Q: What does mBJ give for tetragonal Al₃PAs₂ [I4̄m2] (remark: doubtful)?
A: The CBM effective mass is 0.37 m_0.

Task: estimate the PBEsol result for orthorhombic manganese aluminum carbide (Mn₂AlC₂) [Cmmm].
Answer: electronic DOS in a window of about ±0.2 eV centered on the Fermi energy 0.699 states/eV per atom, DOS spin polarization near EF -2.18 % and max. atomic spin moment ms 0.379 μB

Q: What does HSE06@PBE give for trigonal sodium calcium lanthanum bromide (NaCaLaBr₆) [P312] (remark: doubtful)?
A: The calculated minimum direct band gap is 7.160 eV.

Q: What does PBE give for hexagonal Mn-Sn compound Mn₃Sn [P6₃/mmc]?
A: The max. atomic spin moment ms is 1.816 μB.
As measured, it has an ordered moment of 3 μB (for Mn, by neutron diffraction).